r2SCAN+rVV10 gives rhombohedral K₂MnHf₃S₈ (R3m, #160) a theoretical E_gap of 1.0 eV.

DFT (r2SCAN) gives tetragonal SrSiN₂ (I-42d, #122) a theoretical E_gap of 3.8 eV. When SrSiN2 (P21/c) is measured, the optical gap is 4.2 eV (roughly, at an unstated temperature).

DFT (r2SCAN) predicts that tetragonal K₃TcH₈ (I-42m, #121) has a theoretical E_gap of 2.6 eV.

hybrid DFT (HSE06) predicts that monoclinic C₁₀H₁₇NO₆ (P2₁, #4) has a theoretical E_gap of 6.3 eV.